DFT results

compound  space group  method  remark  result  experimental value
AgLi3O3  P42/mnm  DFT-PBE  without LO-TO splitting  maximum zone-center phonon frequency (no LO-TO splitting) 586 cm-1  -
ordered Ba4BiAs0.5P0.5  Amm2  AM05  -  electronic DOS in a window of about ±0.4 eV centered on the Fermi energy 0.544 states/eV per atom  -
ordered Si0.5Ge0.5  Fm-3m  GFN1-xTB (tight binding)  without LO-TO splitting  maximum zone-center phonon frequency (no LO-TO splitting) 167 cm-1  Si0.5Ge0.5 (diamond-type random alloy, Fd-3m): highest zone-centre phonon 490 cm⁻¹ (film, 300 K, Raman scattering)
PbHgNiFe  P4mm  DFT-PBEsol  -  a-axis lattice constant 3.186 Å; c-axis lattice parameter 6.547 Å; mass per unit volume 13.05 g/cm³; mean nearest-neighbor separation 2.735 Å  -
ordered K0.5Na0.5HO  Pm  DFT-PBEsol  -  average volume per atom 13.2 A^3/atom  -
SrPbRu2O6  I-42m  WC  -  electronic DOS in a window of about ±0.2 eV centered on the Fermi energy 0.575 states/eV per atom; electron spin polarization in an energy window around EF -24.81 %; highest spin magnetic moment among all atomic sites 0.971 μ_B  -
NbTi3Hf2N6  C2/m  DFT-r2SCAN  -  shortest Hf–neighbor distance in the first coordination shell 2.148 Å; longest Hf bond length in the first coordination shell 2.244 Å  -
Sn2PbSi5  Pm  GFN1-xTB (tight binding)  -  B0 67 GPa  -